Calculated properties

According to PBEsol, ordered BaScAgSe<sub>0.5</sub>S<sub>2.5</sub> in No. 8 has a wavenumber of the lowest-lying optical phonon at the Brillouin zone centre (negative if imaginary) of 14.06 cm^-1.
At the r2SCAN level, ZnAlBO<sub>4</sub> in No. 82 (external pressure of 12 GPa) shows an ε(0) of 6.4.
According to HISS, Si<sub>6</sub>GeCSn<sub>4</sub> in No. 5 (ε<sub>biax</sub> = +2.4% in the (001) plane, all other strains zero) (remark: doubtful) has a computed smallest valence-to-conduction band gap at the same k-point of 0.368 eV.
Experiment gives unstrained MnAlGe (P4/nmm) a band gap of 0 eV (metallic, no gap). According to BEEF-vdW, manganese aluminum germanide in No. 107 (lattice fixed to that of MnAlSi) has a computed bandgap energy of 0.42 eV.
At the PBEsol level, ordered Rb<sub>0.5</sub>K<sub>0.5</sub>Sr<sub>0.75</sub>Ca<sub>0.25</sub>Sb in No. 42 shows a reciprocal of the direction-averaged inverse hole effective mass of 0.914 m_0, a Hill-averaged shear modulus G<sub>H</sub> of 7.27 GPa, an E<sub>Hill</sub> of 18.95 GPa, an ω<sub>max</sub>(Γ) of the simulation cell of 184.3 cm^-1, a RbKCa<sub>2</sub>Sb<sub>2</sub>–RbKSr<sub>2</sub>Sb<sub>2</sub> mixing energy (P4mm endmembers as reference) of 2.446 meV/atom and a ν (Hill average) of 0.303.
At the r2SCAN level, V3CuN in Pm-3m shows a crystal density of 6.582 g/cm^3, an average distance from each atom to its closest neighbor of 2.097 Å, a unit cell dimension a of 3.873 Å and a mean distance between the vanadium site and the 2 closest atoms of 1.937 Å.
According to HSEsol, Cd4SSeTe2 in Cm (remark: without LO-TO splitting) has a top zone-centre optical mode of 269 cm^-1.
According to WC, NbRh3 in Pm-3m (+3% biaxial strain in the (110) plane) has a wavenumber of the lowest-lying optical phonon at the Brillouin zone centre (negative if imaginary) of 102.3 cm^-1.
At the PBEsol level, SrCaPt<sub>3</sub>Zn in No. 160 (external pressure of 20 GPa) (remark: without LO-TO splitting) shows a top zone-centre optical mode of 309 cm^-1.
According to HSE06, Nb4AuGaC2 in P-6m2 (remark: doubtful: it includes the strain energy of another functional's geometry) has an enthalpy of formation of -0.60 eV per atom.
As measured, unstrained ZnO (hexagonal) has a band gap of 3.2 eV (300 K, direct). According to GLLB-SC, rock-salt zinc(II) oxide in No. 225 (ε<sub>biax</sub> = +1.5% in the (110) plane, all other strains zero) has a computed bandgap energy of 2.02 eV.
In experiments on unstrained SiO2 (amorphous), the refractive index is 1.46 (glass). In experiments on unstrained SiO2 (α-quartz, P3121), the electronic permittivity is 2.4. At the r2SCAN level, silicon dioxide in No. 14 (ε<sub>biax</sub> = -2.4% in the (001) plane, all other strains zero) shows a wavenumber of the lowest-lying optical phonon at the Brillouin zone centre (negative if imaginary) of 24.78 cm^-1, an average high-frequency dielectric constant of 2.243 and an isotropically averaged refractive index n(λ → ∞) of 1.498.
According to AM05, ordered AlP<sub>0.2</sub>As<sub>0.6</sub>Sb<sub>0.2</sub> in No. 160 has a computed bandgap energy of 0.43 eV.
According to PBEsol, CaAuSi<sub>3</sub> in No. 107 (remark: doubtful) has a c-axis Drude plasma frequency of 3.014 eV and a ρ<sub>0</sub> × λ (∥ c) of 40.49 10⁻¹⁶ Ω m².
According to r2SCAN, RhNiCu<sub>6</sub> in No. 123 has a unit cell dimension a of 3.593 Å, a unit-cell parameter c of 7.215 Å, a crystal density of 9.678 g/cm^3 and an average distance from each atom to its closest neighbor of 2.510 Å.
According to r2SCAN0, Cd6MgS7 in R3m has a computed smallest valence-to-conduction band gap at the same k-point of 3.264 eV.
According to PBEsol, K<sub>3</sub>AuSeS in No. 161 has a volume of 32.5 Å³/atom.
According to PBEsol, ZnRh<sub>2</sub>NiC in No. 123 has a bulk modulus K of 240 GPa.
According to r2SCAN, B<sub>3</sub>As<sub>2</sub>Sb in No. 119 (external pressure of 10 GPa) has a unit cell dimension a of 3.415 Å, a unit-cell parameter c of 14.55 Å, a crystal density of 5.952 g/cm^3, an average distance from each atom to its closest neighbor of 2.072 Å, a minimum first-shell distance around B of 2.048 Å and a distance from B to its farthest first-shell neighbor of 2.180 Å.
At the PBEsol level, Al4N2PAs in P3m1 shows an enthalpy of formation of -0.63 eV per atom.
At the LDA level, CoAl<sub>2</sub> in No. 123 shows a density of states within about 0.4 eV of the Fermi energy of 0.438 states/eV per atom, a Hill-averaged shear modulus G<sub>H</sub> of 81.83 GPa, an E<sub>Hill</sub> of 205.2 GPa, an ω<sub>max</sub>(Γ) of the simulation cell of 427.4 cm^-1, a ν (Hill average) of 0.254 and a longitudinal acoustic velocity (polycrystalline average) of 7.516 km/s.
At the PBEsol level, ordered BeZnS<sub>1.25</sub>Se<sub>0.75</sub> in No. 156 shows a wavenumber of the lowest-lying optical phonon at the Brillouin zone centre (negative if imaginary) of 34.61 cm^-1, an average high-frequency dielectric constant of 6.082, an average lattice thermal conductivity at 300 K of 15.95 W/(m·K), an in-plane (⊥ c) lattice thermal conductivity at 300 K of 19.07 W/(m·K), a directionally averaged lattice thermal conductivity at 300 K without isotope scattering of 17.44 W/(m·K) and an isotropically averaged refractive index n(λ → ∞) of 2.466.
According to HSEsol, NbW in No. 38 has a computed bandgap energy of 0.00 eV.
At the r2SCAN level, NbZr<sub>2</sub>C in No. 63 shows a volume of 16.8 Å³/atom.